First-principles data

formula & symmetry & case & theory & bulk modulus [GPa] & measured \\
\hline
antifluorite Li$_{2}$S & Fm$\bar{3}$m & - & PET-OMAD-S (machine-learned potential) & 38 & bulk modulus 41 GPa \\
cubic ZrNbMo$_{2}$ & Fm$\bar{3}$m & - & DFT (PBEsol) & 195 & - \\
cubic AlP & - & - & DFT (PBEsol) & 87 & bulk modulus 95 GPa \\
zinc-blende BP & F$\bar{4}$3m & ε_[001] = +2.4%, uniaxial & DFT (PBEsol) & 160 & unstrained BP (zinc blende, F-43m): bulk modulus 173 GPa (elastic measurements) \\
Y2PS & P4/mmm & - & PET-OMAD-S (machine-learned potential) & 94 & - \\
TaW2Mo & F-43m & - & PET-OMAD-S (machine-learned potential) & 260 & - \\
hexagonal AlCu & P6$_{3}$/mmc & - & DFT (r2SCAN) & 127 & - \\
hexagonal SiSn & P$\bar{6}$m2 & - & PET-OMAD-S (machine-learned potential) & 57 & - \\